Calculated properties

WC predicts that a (100) slab of ordered W0.5Mo0.5Si2 (~8 Å slab cut parallel to {001} of the tetragonal parent structure, with Al occupying the outermost Si sites) has a computed band gap of 0.0 eV.
DFT-PBEsol predicts that the (100) surface of In2AlSb3 in I-4m2 (6.8 Å film) has a computed band gap of 0.0 eV.
LDA (VWN) predicts that a 2D sheet of 1T-PtSe2 in P-3m1, no. 164 (layer count 1) has a computed band gap of 1.2 eV. As measured, PtSe2 (1T monolayer, P-3m1) has a band gap of 1.79 eV (monolayer, film, scanning tunneling spectroscopy).
HSE06@PBE gives chalcopyrite BeSnP2(110) surface (7.6-Å-thick slab) a computed band gap of 1.3 eV.
DFT-PBEsol gives β-tridymite SiO2 in P63/mmc a computed band gap of 5.3 eV. Experimentally, SiO2 (amorphous, fused silica) has a band gap of 9.0 eV (298 K).
PW91 gives monoclinic Ga2O3(100) surface (6.1-Å-thick slab) a computed band gap of 2.0 eV. Measurements on bulk Ga2O3 (β, C2/m) find an optical gap of 4.7 eV (single crystal, (100) face, UV transmission).
DFT (LDA) gives MoFeAl6(010) surface in C2/m, no. 12 (9.1-Å-thick slab) (remark: doubtful) a computed band gap of 0.0 eV.
optB88-vdW gives ordered Cs0.5Rb0.5H in P4/mmm, no. 123 a computed band gap of 2.1 eV.
GW (G0W0 from PBEsol) predicts that S in C2, no. 5 has a computed band gap of 3.0 eV. When S (Fddd) is measured, the band gap is 2.65 eV (direct).
DFT (LDA) predicts that a 2D sheet of FeCoTe2 in P-4m2, no. 115 (2-layer-thick film) (remark: doubtful) has a computed band gap of 0.0 eV.
DFT-PBE predicts that a sheet of VHfS4 in P2/m (1 layer) has a computed band gap of 0.0 eV.
DFT-PBE gives ZrGeO4 in C2/m, no. 12 a computed band gap of 3.7 eV.
hybrid DFT (HSE06) predicts that ordered Ga0.2Al0.8As(100) surface in I-4, no. 82 (13.5-Å-thick slab) has a computed band gap of 1.1 eV.
DFT (r2SCAN) gives a (010) slab of PtNiGeSi (ca. 12 Å thick, outermost platinum exchanged for iridium) a computed band gap of 0.0 eV.
HSE06@PBE gives a 2D sheet of WMo2S6 in Cm, no. 8 (layer count 1) a computed band gap of 2.4 eV.
DFT (r2SCAN) gives the (110) surface of ScTaFeCo in P4mm (6.5 Å film) a computed band gap of 0.0 eV.